First-principles data

DFT-r2SCAN predicts that Nb4AsP3 (space group Pmm2) has a cell length a of 3.363 angstrom, a unit-cell parameter b of 6.736 angstrom and a c of 11.55 angstrom.

DFT-r2SCAN gives Na substituting for Sr (site 2 of 2) in Sr4RuGaO8 (space group Cmmm) (25% Na) (remark: not the ground state) a cell length a of 5.494 angstrom, a unit-cell parameter b of 12.34 angstrom, a c of 5.501 angstrom, an avg. dopant–NN distance (9 neighbors) of 2.675 angstrom and a per-atom volume change ΔV/V0 of -2.123 %.

DFT-PBEsol predicts that a Pt_Co center in Co2Fe7Y3 (space group C2/m) (1 in 6) has a cell length a of 8.592 angstrom, a unit-cell parameter b of 4.961 angstrom, a c of 8.631 angstrom, an avg. dopant–NN distance (6 neighbors) of 2.524 angstrom and a per-atom volume change ΔV/V0 of 1.194 %.

DFT-r2SCAN predicts that an Al_Ag center in chalcopyrite GaAgS2 (1 in 8) has a cell length a of 5.769 angstrom, a c of 10.43 angstrom, an avg. dopant–NN distance (4 neighbors) of 2.283 angstrom and a per-atom volume change ΔV/V0 of 0.811 %.

DFT-PBEsol predicts that a Ga_Ta center (site 1 of 2) in triclinic TaBiO4 (1 in 4) has a cell length a of 5.381 angstrom, a unit-cell parameter b of 7.608 angstrom, a c of 7.629 angstrom, an avg. dopant–NN distance (6 neighbors) of 2.003 angstrom and a per-atom volume change ΔV/V0 of -4.603 %.

DFT-r2SCAN gives a Ca_Cu center in CuCNS (space group P6_3mc) (1 in 8) a cell length a of 3.839 angstrom, a c of 11.15 angstrom, a mean separation between the doped site and its nearest neighbour (NN) of 2.217 angstrom and a per-atom volume change ΔV/V0 of 4.938 %.

r2SCAN+rVV10 gives rhombohedral Bi2Se3 (space group R-3m) a cell length a of 4.144 angstrom and a c of 29.28 angstrom. In experiments on it, a = 4.14, c = 28.7 Å (tetradymite, 298 K).

DFT-r2SCAN predicts that a Mg_Cd center (next to 4 S) in Zn3CdS3Se (space group P3m1) (1 in 8) has a cell length a of 3.921 angstrom, a c of 25.98 angstrom, an avg. dopant–NN distance (4 neighbors) of 2.419 angstrom and a per-atom volume change ΔV/V0 of -0.365 %.

DFT-r2SCAN predicts that Ti3Ta3Ge4 (space group Amm2) has a cell length a of 3.499 angstrom, a unit-cell parameter b of 9.568 angstrom, a c of 9.646 angstrom, a ρ of 10.05 g/cc, a mean nearest-neighbour distance of 2.574 angstrom and a mean separation ⟨d⟩ between tantalum and its 4 closest neighbors of 2.667 angstrom.

DFT-r2SCAN gives Co4PdSe8 (space group I-4m2) a cell length a of 7.052 angstrom and a c of 9.973 angstrom.

DFT-r2SCAN predicts that hexagonal GaMn3 (remark: not the ground state) has a cell length a of 5.474 angstrom and a c of 4.443 angstrom. Experiment gives it a = 5.391, c = 4.348 Å.

r2SCAN+rVV10 predicts that a Bi_Te center (site 3 of 4) in MoNb2Se2Te4 (space group P3m1) (1 in 16) has a cell length a of 3.508 angstrom, a c of 21.58 angstrom, an avg. dopant–NN distance (3 neighbors) of 3.010 angstrom and a per-atom volume change ΔV/V0 of -0.611 %.

DFT-PBEsol predicts that a Ga_Pt center in PdPt4CrP (space group P4/mmm) (1 in 16) has a cell length a of 3.884 angstrom, a c of 6.854 angstrom, an avg. dopant–NN distance (2 neighbors) of 2.568 angstrom and a per-atom volume change ΔV/V0 of 0.529 %.

DFT-r2SCAN gives an In_Ge center (site 4 of 6) in Ge5Si (space group C2) (1 in 40) a cell length a of 8.377 angstrom, a unit-cell parameter b of 8.367 angstrom, a c of 7.056 angstrom, an avg. dopant–NN distance (4 neighbors) of 2.653 angstrom and a per-atom volume change ΔV/V0 of 0.940 %.

DFT-HSE06 predicts that a Se_Cl center (1-fold site) in Ru2K4OCl10 (space group I4/mmm) (1 in 20) has a cell length a of 7.277 angstrom, a c of 17.28 angstrom, a mean separation between the doped site and its nearest neighbour (NN) of 2.339 angstrom and a per-atom volume change ΔV/V0 of 0.769 %.

DFT-r2SCAN predicts that a Zn_Cu center (9-fold site) in Cu3KSe2 (space group C2/m) (1 in 18) has a cell length a of 15.19 angstrom, a unit-cell parameter b of 3.960 angstrom, a c of 8.549 angstrom, an avg. dopant–NN distance (9 neighbors) of 2.712 angstrom and a per-atom volume change ΔV/V0 of 1.007 %.

DFT-r2SCAN predicts that Cd substituting for In (site 7 of 8) in In8P4As3Sb (space group Cm) (1 in 16) has a cell length a of 28.25 angstrom, a unit-cell parameter b of 4.243 angstrom, a c of 7.445 angstrom, an avg. dopant–NN distance (4 neighbors) of 2.631 angstrom and a per-atom volume change ΔV/V0 of -0.332 %.

DFT-r2SCAN predicts that a Ge_Si center (6-fold site) in MoTi2C2Si (space group P3m1) (1 in 8) has a cell length a of 3.062 angstrom, a c of 17.70 angstrom and a per-atom volume change ΔV/V0 of 0.339 %.

DFT-r2SCAN predicts that In9Ag2Sr3 (space group C2/m) has a cell length a of 14.93 angstrom, a unit-cell parameter b of 10.74 angstrom and a c of 4.875 angstrom.

DFT-HSE06 predicts that Au2MgSiS3Se (space group Cm) has a cell length a of 7.951 angstrom, a unit-cell parameter b of 7.857 angstrom, a c of 6.953 angstrom, a ρ of 5.738 g/cc, a mean nearest-neighbour distance of 2.250 angstrom and a mean separation ⟨d⟩ between silicon and its 4 closest neighbors of 2.177 angstrom.

DFT-HSE06 gives a Cu_Au center in AuFr4Br3 (space group Cmmm) (1 in 4) a cell length a of 10.65 angstrom, a unit-cell parameter b of 15.03 angstrom, a c of 5.311 angstrom, an avg. dopant–NN distance (6 neighbors) of 3.781 angstrom and a per-atom volume change ΔV/V0 of 0.286 %.

DFT-r2SCAN gives an O_N center (site 2 of 2) in Al8C3N4 (space group R-3m) (1 in 12) a cell length a of 3.216 angstrom, a c of 55.37 angstrom, an avg. dopant–NN distance (4 neighbors) of 2.012 angstrom and a per-atom volume change ΔV/V0 of 0.194 %.

r2SCAN+D3(BJ) predicts that a Bi_S center (site 4 of 4) in WTaS4 (space group R3m) (1 in 16) has a cell length a of 3.214 angstrom, a c of 38.49 angstrom, an avg. dopant–NN distance (3 neighbors) of 3.008 angstrom and a per-atom volume change ΔV/V0 of 3.186 %.

DFT-PBEsol predicts that RaS2 (space group C2/c) has a cell length a of 9.276 angstrom, a unit-cell parameter b of 4.809 angstrom, a c of 9.303 angstrom, a ρ of 5.269 g/cc, a mean nearest-neighbour distance of 2.481 angstrom and a cell angle beta (conventional cell) of 118.2 degrees.

DFT-HSE06 predicts that Zr4Sr4O11 (space group P1) has a cell length a of 5.801 angstrom, a unit-cell parameter b of 5.821 angstrom and a c of 8.199 angstrom.

DFT-HSE06 gives Al2InP3 (space group Cc) a cell length a of 6.865 angstrom, a unit-cell parameter b of 11.91 angstrom, a c of 6.862 angstrom, a ρ of 3.285 g/cc, a mean nearest-neighbour distance of 2.393 angstrom and a cell angle beta (conventional cell) of 109.3 degrees.

DFT-PBEsol gives InCuTe2 (space group Fdd2) a cell length a of 8.745 angstrom, a unit-cell parameter b of 8.750 angstrom, a c of 12.38 angstrom, a ρ of 6.080 g/cc, a mean nearest-neighbour distance of 2.620 angstrom and a mean separation ⟨d⟩ between indium and its 4 closest neighbors of 2.816 angstrom. As measured, InCuTe2 (chalcopyrite, I-42d) has a density of 6.1 g/cm³.

DFT-r2SCAN gives IrFr3F6 (space group Fm-3m) a cell length a of 9.707 angstrom.

DFT-r2SCAN gives Ge7Si (space group Pm) a cell length a of 6.563 angstrom, a unit-cell parameter b of 3.971 angstrom and a c of 6.878 angstrom.

DFT-r2SCAN predicts that a freestanding sheet of Al2S3 has a cell length a of 3.595 angstrom, a unit-cell parameter b of 5.875 angstrom and a distance between the outermost atomic planes of 6.790 angstrom.

DFT-r2SCAN predicts that Au substituting for Ni in NiAgCu2Al6 (space group P3m1) (1 in 4) has a cell length a of 4.171 angstrom, a c of 10.13 angstrom, an avg. dopant–NN distance (11 neighbors) of 2.724 angstrom and a per-atom volume change ΔV/V0 of 1.947 %.

DFT-r2SCAN gives Ga5AlSn (space group P4/mmm) a cell length a of 4.037 angstrom and a c of 8.452 angstrom.